First-principles data

| crystal | space group | method | result | experiment |
|---|---|---|---|---|
| monoclinic ZnTaO2N | Cc | HSE06 | net moment 0.0 μB per atom | - |
| orthorhombic LiBO2 | Cmc21 | r2SCANh | calculated least direct gap 6.74 eV; density 2.18 g/cm³; energy above competing phases 26 meV/atom | LiBO2 (P21/c): optical gap 7.56 eV (vacuum-UV transmission cutoff), density 2.18 g/cm³ |
| monoclinic NaLiNi2F6 | Pc | HSE06 | calculated band gap 6.3 eV | - |
| monoclinic FeAl3O6 | Pc | r²SCAN | largest atomic moment 3.77 μB; magnetisation 0.00 T; lead of parallel spins over the best other order -169 meV per magnetic atom | - |